Simulation summary

DFT-r2SCAN predicts that trigonal indium orthophosphate (InPO₄) [P3₁21] (remark: doubtful: the result may have an error that comes from the set-up or the analysis) has a hole effective mass mh* harmonically averaged over directions of 6.252 m_0.

PET-OMat-S (machine-learned potential) predicts that tetragonal In₂PAs [P4̄m2] (+2.25% equibiaxial strain in (001), other strain components zero) has a strain energy per atom of 9.819 meV/atom and an average in-plane normal stress (+ tensile, − compressive) of 2.362 GPa.

DFT-PBE predicts that orthorhombic HfSnZr₂O₆Se₂ [Fmm2] has a hole effective mass mh* harmonically averaged over directions of 0.727 m_0.

DFT-r2SCAN predicts that monoclinic LiScAs₂O₇ [C2] (remark: doubtful) has a hole effective mass mh* harmonically averaged over directions of 3.735 m_0.

DFT-PBE predicts that rhombohedral Mn₂STe [R3̄m] (remark: doubtful) has a density of states N(E) averaged over approximately EF ± 0.2 eV of 0.223 states/eV per atom.

HSEsol predicts that 2H-copper indium oxide has a computed Eg (direct) of 2.735 eV.

DFT-r2SCAN predicts that trigonal WMoSeSTe₂ [P3m1] (remark: doubtful: it includes the strain energy of another functional's geometry) has a heat of formation of -0.5 eV per atom.

optB88-vdW gives tetragonal SrLaFe₂O₆ [P4/mmm] (uniaxial strain ε = +2% along [001]) a net magnetization of 0.6 μ_B/atom.

PET-OMAD-S (machine-learned potential) predicts that rhombohedral AuAlTe₂ [R3̄m] has a bulk elastic modulus of 80 GPa.

DFT-PBEsol gives Ge2SeSO6 [Pm] a heat of formation of -1.1 eV per atom.

PBE+D3 gives monoclinic In₃GaS₄ [Cm] (in the unit cell of In₃GaSe₄) an electron effective mass m* of 0.14 m_0.

PBE+D3(BJ) gives orthorhombic BaSrF₂Cl₂ [Imma] (uniaxial strain ε = +1% along [010]) an electron effective mass m* of 0.56 m_0.

PET-OMAD-S (machine-learned potential) gives gallium(III) antimonide (GaSb) a theoretical Vickers hardness (Hv, empirical model) of 3.973 GPa, an aggregate compressional wave velocity VP of 3.861 km/s, a vt (polycrystal) of 2.172 km/s and a Debye temperature from elastic wave velocities of 235.5 K. As measured, it has a microindentation hardness of 4.48 GPa, a longitudinal speed of sound of 4.3 km/s, a transverse speed of sound of 2.52 km/s and a Debye temperature of 266 K.

DFT-r2SCAN gives YSbTe4 [P-6m2] (at 1.5 GPa) a density of states N(E) averaged over approximately EF ± 0.2 eV of 0.545 states/eV per atom.

PBE+D3(BJ) gives tetragonal In₂NP [P4̄m2] a bulk elastic modulus of 87 GPa.

DFT (LDA) predicts that orthorhombic RhAuRuAl [Pmmm] (pressure: 9 GPa) has a density of states N(E) averaged over approximately EF ± 0.2 eV of 0.700 states/eV per atom and a mean magnitude of the group velocity on the Fermi surface of 3.921 10⁵ m/s.

B3LYP gives tetragonal BeTeO₄ [I4̄] a computed E_gap of 4.7 eV.

rev-vdW-DF2 predicts that hexagonal tungsten monocarbide (WC) [P6₃mc] has a bulk elastic modulus of 273 GPa. Experimentally, WC (α-WC, P-6m2) has a bulk modulus of 443 GPa.

DFT-PBEsol predicts that an isolated sheet of cadmium difluoride (CdF₂) has an electron effective mass m* of 0.56 m_0.

PBE0@PBE gives GaAlN2 [P3m1] (P3m1 order with 17% unlike pairs) a computed E_gap of 4.4 eV.

SevenNet-l3i5 (machine-learned potential) gives AuCu2Sn [F-43m] a heat of formation of 0.1 eV per atom.

MACE-MPA-0 (machine-learned potential) gives cubic Zr₄C₃N [Pm3̄m] a bulk elastic modulus of 269 GPa.

DFT-PBE gives tetragonal In₅N₂Sb₃ [I4̄m2] a cell volume per atom of 27 Å^3/atom.

DFT-r2SCAN predicts that antiperovskite Ca₃PbO [Pm3̄m] has a computed E_gap of 0.2 eV.

DFT-PBEsol predicts that Zr2VC [P63/mmc] has a density of states N(E) averaged over approximately EF ± 0.2 eV of 0.989 states/eV per atom, a spin polarization near the Fermi level of 42.90 % and a highest spin moment of any atom of 1.070 μB.

WC gives cubic samarium(II) sulfide (SmS) [Fm3̄m] (uniaxial strain ε = -1% along [110]) a net magnetization of 2.9 μ_B/atom.

DFT-r2SCAN predicts that orthorhombic TlMnNiF₆ [Imma] has a net magnetization of 0.2 μ_B/atom.

PBE+D3(BJ) predicts that θ-Al₂Cu [I4/mcm] has a cell volume per atom of 14 Å^3/atom. Experiment gives Al2Cu (I4/mcm) a volume of 14.96 Å³/atom (diffraction).

DFT-PBE predicts that rhombohedral ScBi₂FeO₆ [R3] (under biaxial strain of +1% in the (0001) plane) has an electron effective mass m* of 3.54 m_0.

DFT-r2SCAN gives trigonal ScAlN₂ [P3m1] (remark: doubtful: it includes the strain energy of another functional's geometry) a heat of formation of -1.7 eV per atom.

DFT-PBE predicts that trigonal Co₃Fe [P3̄m1] (in the unit cell of Co₃Al) has a net magnetization of 1.9 μ_B/atom.

DFT-PBE predicts that TiSiO4 [I41md] has a heat of formation of -2.8 eV per atom.